## TiSn3S6Se2 (P-3m1)
vdW-DF-C09 results
calculated largest energy gap near the Fermi level: 0.399 eV
calculated highest occupied to lowest unoccupied eigenvalue gap: 0.399 eV

## ordered W₀.₅Mo₀.₅S₀.₅Se₁.₅ (R3m), substitutional Cl impurity at the S site (Cl_S), site fraction 1/4
r²SCAN+D3(BJ) results
calculated largest energy gap near the Fermi level: 0.588 eV
calculated highest occupied to lowest unoccupied eigenvalue gap: 0.000 eV

## Al₂O₃ (P6₃/mmc), neutral missing Al atom (v_Al) (5-fold site), supercell size: 40 atoms
PBEsol results
calculated largest energy gap near the Fermi level: 3.851 eV
calculated highest occupied to lowest unoccupied eigenvalue gap: 0.000 eV
lab value: undoped Al2O3 (phase not stated): band gap 8.7 eV (approximate value)

## Sn₂TiO₄ (P4₂/mbc), substitutional Ni impurity at the Sn site (Ni_Sn), site fraction 1/8
PBEsol+U results
calculated largest energy gap near the Fermi level: 1.268 eV
calculated highest occupied to lowest unoccupied eigenvalue gap: 1.268 eV
lab value: Sn2TiO4 (P42/mbc): optical gap 1.5 eV (roughly, the onset of the photovoltage, at an unstated temperature, by surface photovoltage spectroscopy, on a powder)

## K2H6PbO6 (R-3), In substituting for Pb, 1 in 4
PBEsol results
remark: doubtful: the cell isn't fully relaxed
calculated largest energy gap near the Fermi level: 2.235 eV
calculated highest occupied to lowest unoccupied eigenvalue gap: 0.000 eV

## CdZn5S4Se2 (Pm), Br substituting for Se (site 1 of 2), 1 in 4
HSE06 results
calculated largest energy gap near the Fermi level: 2.407 eV
calculated highest occupied to lowest unoccupied eigenvalue gap: 0.000 eV

## MgSnZn₂O₄ (Cm), substitutional Cd impurity at the Zn site (Cd_Zn) (site 2 of 2), site fraction 1/8
DSH results
calculated largest energy gap near the Fermi level: 2.437 eV
calculated highest occupied to lowest unoccupied eigenvalue gap: 2.437 eV

## SbS₂ (C2/m), substitutional Te impurity at the S site (Te_S) (site 1 of 4), 4.17% Te substitution
SCAN0 results
calculated largest energy gap near the Fermi level: 2.418 eV
calculated highest occupied to lowest unoccupied eigenvalue gap: 2.418 eV

## NaSO₂Br (P2₁/m), neutral S-on-Br antisite defect (S_Br), supercell size: 30 atoms
r²SCAN results
remark: doubtful
calculated largest energy gap near the Fermi level: 1.240 eV

## ScInGe₂O₇ (C2)
LDA results
calculated largest energy gap near the Fermi level: 2.923 eV
calculated highest occupied to lowest unoccupied eigenvalue gap: 2.923 eV

## NaLa₂NbO₆ (R3), substitutional Ce impurity at the La site (Ce_La) (site 2 of 2), site fraction 1/6
r²SCAN results
calculated largest energy gap near the Fermi level: 2.995 eV
calculated highest occupied to lowest unoccupied eigenvalue gap: 0.976 eV

## AlGaN2 (P3m1), Zn substituting for Ga, 1 in 9
PBEsol results
remark: doubtful: the moment doesn't fit the electron count, so bands are partly filled on this k-mesh
calculated largest energy gap near the Fermi level: 2.620 eV
calculated highest occupied to lowest unoccupied eigenvalue gap: 0.000 eV

## ZnAu₂F₈ (P2₁/c), substitutional Hg impurity at the Zn site (Hg_Zn), site fraction 1/4
N12 results
calculated largest energy gap near the Fermi level: 1.876 eV
calculated highest occupied to lowest unoccupied eigenvalue gap: 1.876 eV

## ordered CdS₀.₅Te₀.₅ (Pm)
mTASK results
calculated largest energy gap near the Fermi level: 1.591 eV
calculated highest occupied to lowest unoccupied eigenvalue gap: 1.591 eV

## AcZnPO (P4/nmm), substitutional S impurity at the P site (S_P), site fraction 1/8
r²SCAN+D3(BJ)-ATM results
calculated largest energy gap near the Fermi level: 0.714 eV
calculated highest occupied to lowest unoccupied eigenvalue gap: 0.000 eV

## ordered AlP₀.₅Sb₀.₅ (Cm), substitutional Sn impurity at the Al site (Sn_Al) (site 6 of 6), site fraction 1/18
HSE06 results
calculated largest energy gap near the Fermi level: 1.232 eV
calculated highest occupied to lowest unoccupied eigenvalue gap: 0.000 eV

## CuPS₃ (P4₂/mnm), substitutional Sn impurity at the P site (Sn_P), site fraction 1/8
r²SCAN results
calculated largest energy gap near the Fermi level: 1.291 eV
calculated highest occupied to lowest unoccupied eigenvalue gap: 0.000 eV
lab value: undoped CuPS3 (P42/mnm): band gap 2.2 eV (298 K, UV-vis diffuse reflectance)

## α-O2Te (P4_12_12, tetragonal), gold incorporated on the tellurium sublattice, 1/8 substitution
r²SCAN results
calculated largest energy gap near the Fermi level: 1.462 eV
calculated highest occupied to lowest unoccupied eigenvalue gap: 0.000 eV
lab value: undoped O2Te (P41212): optical gap 3.5 eV

## α-MoO3 (Pnma), Fe substituting for Mo, 6.25% Fe
HSE06 results
remark: doubtful: the cells may differ in a second way, such as a distortion that only some of them made, so their differences needn't come from the stated change
calculated largest energy gap near the Fermi level: 2.123 eV
calculated highest occupied to lowest unoccupied eigenvalue gap: 2.123 eV
total spin moment per cell: 4 Bohr magnetons
max. atomic spin moment m_s: 3.602 Bohr magnetons
lab value: undoped MoO3 (orthorhombic alpha-MoO3, Pnma): band gap 3.2 eV

## pyroxene-type BiGaO₃
DD-r²SCANH results
calculated largest energy gap near the Fermi level: 3.828 eV
calculated highest occupied to lowest unoccupied eigenvalue gap: 3.828 eV

## MgLa2SiO6 (R-3), Sb substituting for Si, 1 in 4
HSE06 results
calculated largest energy gap near the Fermi level: 5.386 eV
calculated highest occupied to lowest unoccupied eigenvalue gap: 0.000 eV

## ordered Cd₀.₈Zn₀.₂O (R3m), substitutional Cu impurity at the Zn site (Cu_Zn), site fraction 1/4
HISS results
calculated largest energy gap near the Fermi level: 1.901 eV
calculated highest occupied to lowest unoccupied eigenvalue gap: 1.901 eV
total spin moment per cell: 1 Bohr magnetons
max. atomic spin moment m_s: 0.785 Bohr magnetons
lab value: Cd0.8Zn0.2O (alloy, Fm-3m): optical gap 2.52 eV (film, Optical gap)

## NaYO₂ (C2/c), neutral Li interstitial defect (Liᵢ), supercell size: 32 atoms
HSE06 results
calculated largest energy gap near the Fermi level: 5.808 eV
calculated highest occupied to lowest unoccupied eigenvalue gap: 0.000 eV

## ordered Mg₀.₂Cd₀.₄Hg₀.₄Te (F222)
PBE0+SOC results
calculated largest energy gap near the Fermi level: 1.295 eV
calculated highest occupied to lowest unoccupied eigenvalue gap: 1.295 eV